DFT results

formula, symmetry, case, theory, remark, result, expt.
lutetium gallium oxide (LuGaO3), C2/m, -, HSE06@PBE, -, calculated VBM–CBM gap 4.60 eV, -
CuAu-ordered Ga2AsSb, P-4m2, +2.4% biaxial strain in the (001) plane, LDA, without LO-TO splitting, ω_max(Γ) 239 cm⁻¹, -
beta-trimagnesium diarsenide, P-3m1, -, SevenNet-l3i5+D3(BJ) (machine-learned potential), -, elastic tensor component C44 28.61 GPa; Poisson's ratio from the Hill-averaged bulk and shear moduli 0.325; isotropic aggregate V_P 5.038 km s⁻¹; isotropic aggregate V_S 2.566 km s⁻¹; elastic Debye temperature θ_D 312.5 K, -
elemental iron, Im-3m, initial structure: Fmmm, MACE-MPA-0 (machine-learned potential), -, bulk modulus B 204 GPa, bulk modulus 168.3 GPa (300 K)
Ta3GeSi5, Cm, -, TPSS, -, calculated VBM–CBM gap 0.00 eV, -
B2NAs, P-6m2, -, rev-vdW-DF2, -, crystallographic density D_x 3.419 g/cc; mean nearest-neighbor separation 1.764 Å; lattice parameter a 3.055 Å; c-axis lattice parameter 6.644 Å; average nearest-neighbor distance at the 3-coordinate As site 1.764 Å, -
B2 ruthenium monoaluminide, -, -, PW91, -, DOS near E_F (about ±0.2 eV) 0.785 states/eV per atom; average band velocity magnitude at E_F 5.536 10⁵ m/s, -
Al2AsSb, R3m, -, SevenNet-l3i5 (machine-learned potential), -, cell volume per atom 27.1 A^3/atom, -
zirconium titanium selenide (ZrTiSe4), P-4m2, -, PBEsol, -, crystallographic density D_x 5.738 g/cc; mean nearest-neighbor separation 2.613 Å; lattice parameter a 4.498 Å; c-axis lattice parameter 6.507 Å; average nearest-neighbor distance at the 2-coordinate Se site 2.613 Å, -
intermetallic MnFeNi2, P4/mmm, -3% equibiaxial strain in (001), PBE, -, DOS near E_F (about ±0.4 eV) 0.895 states/eV per atom; maximum site-projected spin moment 3.007 μ_B, -
potassium barium cobalt fluoride (K2BaCo2F8), R-3m, -, PBE+U, -, maximum site-projected spin moment 2.740 μ_B, -
CsCl-type LiPd, Pm-3m, +1% equibiaxial strain in (001), r2SCAN, -, cell volume per atom 13.2 A^3/atom, unstrained LiPd (Pm-3m): volume 13.19 Å³/atom (diffraction)
TiMoS4, P-6m2, at 0.5 GPa, PBE+D3(BJ), -, DOS at the Fermi level 0.244 states/eV per atom, -
Sn2S3Se, Imm2, -, r2SCAN, -, lattice parameter a 7.425 Å; b 7.526 Å; c-axis lattice parameter 10.54 Å; crystallographic density D_x 4.651 g/cc; mean nearest-neighbor separation 2.600 Å; shortest center-to-vertex distance in the Sn coordination polyhedron 2.576 Å, -
hafnium titanium nitride (Hf2Ti5N7), Immm, -2.4% equibiaxial strain in (001), PBEsol, -, DOS near E_F (about ±0.4 eV) 0.370 states/eV per atom; strain energy E_s 22.35 meV per atom; average in-plane stress (σ_xx + σ_yy)/2 (tensile > 0) -15.24 GPa, -
zirconium titanium platinum silicide (ZrTiPt2Si4), Pm, -0.75% equibiaxial strain in (010), PBE, -, cell volume per atom 15.2 A^3/atom, -